Simulation summary

DFT-PBEsol gives NbTa2Fe3 [P4/mmm] a volume of 13.9 Å³ per atom. vdW-DF3-opt2 gives Hf5Sb4 [P63/mcm] a volume of 21.5 Å³ per atom. DFT-HSE06 gives beryllium nitride (Be3N2) [P63/mmc] (+1.5% biaxial strain in the (0001) plane) a volume of 6.9 Å³ per atom. In experiments on unstrained Be3N2 (Ia-3), the volume is 6.75 Å³/atom (diffraction). DFT-r2SCAN predicts that ordered Mg0.5Hg0.5SnSe2 [Imma] (Imma order with 62% unlike pairs) has a volume of 24.8 Å³ per atom.